Q: What does HSE06 hybrid DFT give for In<sub>2</sub>Al<sub>2</sub>N<sub>3</sub>As in Cmm2 (P = 4.5 GPa)?
A: The calculated band gap is 0.00 eV.

Task: estimate the r2SCAN meta-GGA result for zinc-blende InP in F-43m (under +5.4% shear between [001] and [110]).
Answer: frequency of the lowest Γ-point optical mode (negative values denote imaginary frequencies) 289.8 cm⁻¹

Q: What does r2SCAN+rVV10 give for Tl2ICl in Amm2 (+1% biaxial strain in the (001) plane, other dimensions held)?
A: The calculated minimum direct band gap is 2.118 eV.

Task: estimate the DFT (PBEsol) result for Mg<sub>3</sub>ZnSe<sub>4</sub> in I-42m.
Answer: bulk modulus B 51 GPa

Q: What does DFT (PBEsol) give for Y4In2O in I4/mmm?
A: The bulk modulus B is 72 GPa.

Q: What does AM05 give for Ga<sub>2</sub>Al<sub>2</sub>N<sub>3</sub>Sb in Cmm2?
A: The D(E) averaged from about 0.2 eV below to about 0.2 eV above E<sub>F</sub> is 0.322 states/eV per atom.

In the lab, unstrained Pt3Sn (Pm-3m) shows a volume of 16.00 Å³/atom (diffraction).
Q: What does MACE-MPA-0 (machine-learned potential) give for L12 Pt<sub>3</sub>Sn in Pm-3m (+0.5% (111) biaxial strain)?
A: The volume is 16.8 Å³/atom.

Task: estimate the DFT (PBEsol) result for Be2Al2Si2P5N in P1.
Answer: volume 15.8 Å³/atom